Computed values

Sc2TiInO6 [R3, No. 146], at 6 GPa
functional: r2SCAN
volume: 11.4 Å³ per atom

Mo4Ru6CoNi [Cm, No. 8], -0.75% [001] uniaxial strain
functional: PET-OMAD-S (machine-learned potential)
volume: 13.5 Å³ per atom

C30H10F6N2O4S2 [P21/c], at 2 GPa
functional: rVV10
volume: 9.9 Å³ per atom
experiment: C30H10F6N2O4S2 (P21/c) at ambient pressure: volume 11.15 Å³/atom (296 K, diffraction)

tetragonal CaSi2
functional: PET-OMat-S (machine-learned potential)
volume: 21.0 Å³ per atom
experiment: CaSi2 (P-3m1): volume 22.25 Å³/atom (diffraction)

BaPtNiAl5 [Imm2, No. 44]
functional: BEEF-vdW
volume: 19.3 Å³ per atom

Mn5Te4 [I4/m, No. 87], FM
functional: PBEsol
remark: doubtful: it relaxed to a cell whose proportions differ from the given one's by over 8%
volume: 18.3 Å³ per atom

Ti3Cu2In3 [P-62m, No. 189], biaxially strained by +1.6% in the (0001) plane
functional: PBEsol
volume: 17.1 Å³ per atom

ZrSe3 [P2_1/m, No. 11]
functional: GFN1-xTB (tight binding)
volume: 22.0 Å³ per atom
experiment: volume 23.74 Å³/atom (diffraction)

LaH3 [P6_3/mmc, No. 194]
functional: r2SCAN
volume: 12.3 Å³ per atom

CaRhFeAsP [Imm2, No. 44]
functional: PBEsol
remark: doubtful: it relaxed to a cell whose proportions differ from the given one's by over 8%
volume: 15.8 Å³ per atom

Sr2LuO3F [P4/nmm, No. 129]
functional: HSE06
volume: 16.6 Å³ per atom

HfGeO4 [Cmmm, No. 65], biaxially strained by -3.6% in the (100) plane
functional: LAK
volume: 10.5 Å³ per atom
experiment: unstrained HfGeO4 (I41/a): volume 10.34 Å³/atom (diffraction)

Pb3O4 [Pbam], at 6 GPa
functional: HSE06
volume: 15.5 Å³ per atom
experiment: Pb3O4 (P42/mbc) at ambient pressure: volume 18.20 Å³/atom (293 K, diffraction)

HfPd6Sn [P4/mmm, No. 123]
functional: PBEsol
volume: 15.6 Å³ per atom

karrooite (MgTi2O5) [Cmcm]
functional: r2SCAN
volume: 11.4 Å³ per atom
experiment: volume 11.37 Å³/atom (diffraction)

Sr2Pt6Si [C2/m]
functional: PBEsol
volume: 18.2 Å³ per atom

CuAu-ordered CuInS2 [P-4m2, No. 115], biaxially strained by +0.8% in the (001) plane
functional: LDA
volume: 20.2 Å³ per atom
experiment: unstrained CuInS2 (I-42d): volume 21.22 Å³/atom (diffraction)

ordered Mg0.25Cd0.5Zn0.25O [Pmm2, No. 25]
functional: rev-vdW-DF2
volume: 13.9 Å³ per atom

V8CrMo3 [C2/m], +0.5% biaxial strain in the (100) plane
functional: PBEsol
volume: 13.4 Å³ per atom

Ba3Bi2N7 [I4/mmm, No. 139]
functional: r2SCAN
volume: 18.0 Å³ per atom

Nb4Ga3 [P6/mmm]
functional: PET-OMAD-S (machine-learned potential)
volume: 16.1 Å³ per atom

beta-cristobalite SiO2 [Fd-3m, No. 227], +1.5% [111] uniaxial strain
functional: non-SCC DFTB (tight binding)
volume: 16.3 Å³ per atom
experiment: unstrained SiO2 (Fd-3m): volume 15.04 Å³/atom (diffraction)

H4Hg2As2BrCl [Pmm2, No. 25]
functional: MACE-MPA-0+D3(BJ) (machine-learned potential)
volume: 22.1 Å³ per atom

monoclinic Cr5Te8 [C2/m]
functional: PBEsol
volume: 23.8 Å³ per atom

CuAl2S3I [Cm, No. 8], +3% [100] uniaxial strain
functional: HSE06
volume: 23.1 Å³ per atom

Au2AgSn [R3m, No. 160]
functional: SevenNet-0 (machine-learned potential)
volume: 22.0 Å³ per atom

C8H10N14O4 [P-1, No. 2], biaxially strained by -1% in the (001) plane
functional: r²SCAN+D3(BJ)
volume: 9.5 Å³ per atom
experiment: unstrained C8H10N14O4 (P-1): volume 9.96 Å³/atom (150 K, diffraction)

ordered Ta0.5Nb0.5RuCu2 [Pmm2, No. 25]
functional: PBEsol
volume: 13.4 Å³ per atom

PdS6Br2 [P-1, No. 2], -0.5% [001] uniaxial strain
functional: rev-vdW-DF2
volume: 23.4 Å³ per atom

Cu2NiAl3 [P4/mmm]
functional: LDA
volume: 12.1 Å³ per atom

ordered Hf0.75Ti0.25TaSi [Amm2, No. 38]
functional: MACE-MPA-0 (machine-learned potential)
volume: 17.0 Å³ per atom

MgSc2ZrO [P4/mmm]
functional: MACE-MPA-0 (machine-learned potential)
volume: 18.6 Å³ per atom